formula, space group, system, theory, remark, result, experiment
α-O, C2/m, at 1.5 GPa, DFT-LDA, -, average electron effective mass 2.03 mₑ, -
Ga₃Ge₂, "R3̄m, No. 166", -, hybrid DFT (HSE06), doubtful: it relaxed to a cell whose proportions differ from the given one's by over 8%, E_f 0.19 eV atom⁻¹, -
Mg2TiAu2Ga2, R-3m, -, PET-MAD-S 1.6 (machine-learned potential), -, softest optical mode frequency at q = 0 (negative if unstable) 69.41 1/cm, -
MgFeRh4Al2, P4/mmm, -, r2SCAN+rVV10, -, volume per atom 13.4 Å^3/atom, -
Mn₃Se₄, "Fd3̄m, No. 227", -, DFT (r2SCAN), not the ground state, mass per unit volume 5.085 g cm⁻³; mean nearest-neighbor separation 2.528 Å; lattice parameter along the a axis 10.79 Å; mean distance between the Mn site and its first-shell neighbors 2.580 Å, -
GaInS₃, "P6₁, No. 169", -, hybrid DFT (HSE06), -, calculated energy gap 3.24 eV, band gap = 2.73 eV (imaging spectroscopic ellipsometry)
Pb₃Cd₃Se₂Te₄, "Cm, No. 8", -, MACE-MPA-0 (machine-learned potential), -, softest optical mode frequency at q = 0 (negative if unstable) 20.31 1/cm, -
AlFe₂B₂, "Cmmm, No. 65", uniaxial [100] strain of +1.2%, PBEsol+DMFT, -, calculated energy gap 0.00 eV, "unstrained AlFe2B2 (Cmmm): band gap = 0 eV (metallic, no gap)"
Y3PdNiCuSi3, P-6, -1.2% biaxial strain in the (0001) plane, DFT-LDA, -, DOS near E_F (about ±0.2 eV) 0.336 states/eV per atom, -
Pd₄Mo, "R3̄m, No. 166", -, DFT (r2SCAN), -, volume per atom 15.0 Å^3/atom, -
YCuS₂, "P4̄m2, No. 115", -, hybrid DFT (HSE06), -, photon energy at which the absorption coefficient reaches 10 μm⁻¹ 3.385 eV; R(589 nm) 18.85 %; n(589 nm) 2.535; absorption index k at 589 nm 0.000; n(193 nm) 2.451; absorption index k at 193 nm 1.124, -
chalcostibite CuSbS2, Pnma, "-3.6% uniaxial strain along [010], other dimensions held", hybrid DFT (HSE06), -, calculated energy gap 1.64 eV, "CuSbS2 (Pnma): optical gap = 1.5 eV (surface oxidised to antimony oxide, optical measurements)"
Zn₂PbO₃, "Immm, No. 71", P = 2.5 GPa, PBEsol+U, -, hole effective mass (harmonic mean over directions) 0.602 mₑ, -
PtSn₂S₃Se₃, "P3m1, No. 156", -, TPSSh, -, calculated direct band gap 1.818 eV, -
Hf₅Se₄, "I4/m, No. 87", -, vdW-DF2, -, calculated energy gap 0.00 eV, -
Al₄SrBaS₈, "C222, No. 21", biaxially strained by -2% in the (100) plane, SG4, -, energy relative to the unstrained structure 4.718 meV/atom; mean in-plane stress σ_∥ (positive = tensile) -1.589 GPa, -
Hf₂Zn₂GeO₈, "C2/m, No. 12", -, DFT (r2SCAN), -, avg. NN distance at the Hf site (6 neighbors) 2.087 Å, -
CuBiSrS₂Se, "Cmcm, No. 63", -, DFT (r2SCAN), -, volume per atom 24.1 Å^3/atom, -
Pt₂VS₂Se₄, "P3̄m1, No. 164", "AFM, alternating (101̄0) planes", rev-vdW-DF2, -, DOS near E_F (about ±0.4 eV) 0.499 states/eV per atom; maximum local spin moment 1.352 μ_B; relative energy vs. FM start 81.00 meV per V atom, -
Cu₃Ag₃Co₂, "Amm2, No. 38", -, DFT (PBEsol), -, magnetic moment 0.39 μ_B/atom, -
Sc3FeO6, Cmc21, spins ferromagnetic, WC, -, magnetic moment 0.50 μ_B/atom, -
NiRuSc₂, "Fm3̄m, No. 225", -, DFT (r2SCAN), -, lattice parameter along the a axis 6.349 Å; mass per unit volume 6.481 g cm⁻³; mean nearest-neighbor separation 2.749 Å, -
Ga₂In₂SSe₃, "Pm, No. 6", biaxially strained by -1.2% in the (001) plane, r2SCAN+D3(BJ), -, average electron effective mass 0.19 mₑ, -
TiRb₂Br₄I₂, "C2/m, No. 12", -, DFT (r2SCAN), doubtful, average electron effective mass 2.05 mₑ, -
ordered Ta₁.₅Nb₁.₅W, "Imm2, No. 44", -, MVS, -, DOS near E_F (about ±0.2 eV) 1.004 states/eV per atom, -
aluminum tantalate (AlTaO₄), "P2₁/c, No. 14", -, MACE-MPA-0 (machine-learned potential), -, volume per atom 10.4 Å^3/atom, AlTaO4 (C2/m): volume = 11.73 Å³/atom (diffraction)
Hf₃B₂, "P4/mbm, No. 127", -, OFR2, -, DOS near E_F (about ±0.2 eV) 0.941 states/eV per atom, -
NbWSi₄C₆, "P3m1, No. 156", -, SevenNet-0 (machine-learned potential), -, softest optical mode frequency at q = 0 (negative if unstable) 56.57 1/cm, -
Al₂CoFe₅, "Pbam, No. 55", -, DFT (r2SCAN), -, volume per atom 12.1 Å^3/atom, -
PdCeAs₂, "P4/nmm, No. 129", -, hybrid DFT (HSE06), -, calculated energy gap 0.00 eV, -
Al₃Ni₄La₂Si, "P4̄m2, No. 115", -, hybrid DFT (HSE06), -, DOS near E_F (about ±0.2 eV) 0.550 states/eV per atom, -
Cd₄Pb₂Se₃Te₃, "Cm, No. 8", -, evGW@r2SCAN, -, calculated direct band gap 1.858 eV, -